DFT results

| compound | space group | system | expt. | theory | remark | result |
|---|---|---|---|---|---|---|
| K2NiP2 | #63 | - | - | DFT-r2SCAN | - | ρ 2.87 g/cm3; formation energy ΔEcp relative to the most competing phases 233 meV per atom; cohesive energy (E_coh) 2.98 eV atom⁻¹; D(EF) 0.65 per eV per atom |
| Li3Rh2In3 | I-42d | - | - | DFT-r2SCAN | - | volume per atom 16.3 Å³/atom |
| Ba2GdUO6 | Fm-3m | - | - | r²SCAN+U | the magnetic order is undecided | maximum local moment m_max 6.82 μ_B; magnetization 0.55 T; magnetic energy difference ΔE = E_other − EFM (lowest-energy other order) 0.0 meV per magnetic atom |
| LaPt2B | #180 | spin polarisation off | LaPt2B (P6222): volume = 17.38 Å³/atom (diffraction) | DFT-PBE | - | volume per atom 17.9 Å³/atom |
| LuAgSe2 | #113 | - | LuAgSe2 (orthorhombic, AgErSe2 type, P212121): density = 7.64 g/cm³ (X-ray density) | r²SCAN+rVV10 | - | ρ 7.90 g/cm3; formation energy ΔEcp relative to the most competing phases 0 meV per atom; cohesive energy (E_coh) 4.63 eV atom⁻¹ |
| KTi3Cl6 | #12 | - | - | r²SCAN+rVV10 | the magnetic order is undecided | net magnetization 0.00 μB per atom |
| CsCuNpSe2S | #63 | - | - | DFT-r2SCAN | - | ρ 6.11 g/cm3; formation energy ΔEcp relative to the most competing phases -3 meV per atom; cohesive energy (E_coh) 4.30 eV atom⁻¹ |
| SrO2 | #139 | - | volume = 13.76 Å³/atom (diffraction) | DFT-HSE06 | - | volume per atom 14.0 Å³/atom |
| Be3BC | #166 | - | - | DFT-r2SCAN | - | volume per atom 6.8 Å³/atom |
| CuCl2 | #15 | - | CuCl2 (C2/m): density = 3.39 g/cm³ (293 to 298 K), cohesive energy = 2.85 eV per atom (heats of formation) | DFT-r2SCAN | - | ρ 3.35 g/cm3; formation energy ΔEcp relative to the most competing phases 38 meV per atom; cohesive energy (E_coh) 2.88 eV atom⁻¹ |
| GdBi2O4F | #119 | - | - | DFT-r2SCAN | - | ΔHf -2.31 eV atom⁻¹ |
| KCr2F6 | #8 | - | - | PBE+U | - | ρ 3.18 g/cm3 |
| SrFe2Se4 | Ama2 | - | - | r²SCAN+rVV10 | - | net magnetization 0.00 μB per atom |
| BiGe3Te2 | #166 | - | - | r²SCAN+D4 | - | ΔHf -0.03 eV atom⁻¹ |
| Ba3Ag2AuBi3 | #189 | - | - | DFT-r2SCAN | - | ρ 8.03 g/cm3; formation energy ΔEcp relative to the most competing phases 2 meV per atom; cohesive energy (E_coh) 3.30 eV atom⁻¹; D(EF) 0.024 per eV per atom |
| CoSbS | #198 | gap: own, wavelength: 589, thickness: 500 | - | r²SCAN with independent particles and r²SCAN's gap, at long wavelengths | - | static refractive index in the independent-particle approximation 4.54; zero-frequency birefringence at the independent-particle level 0.000 |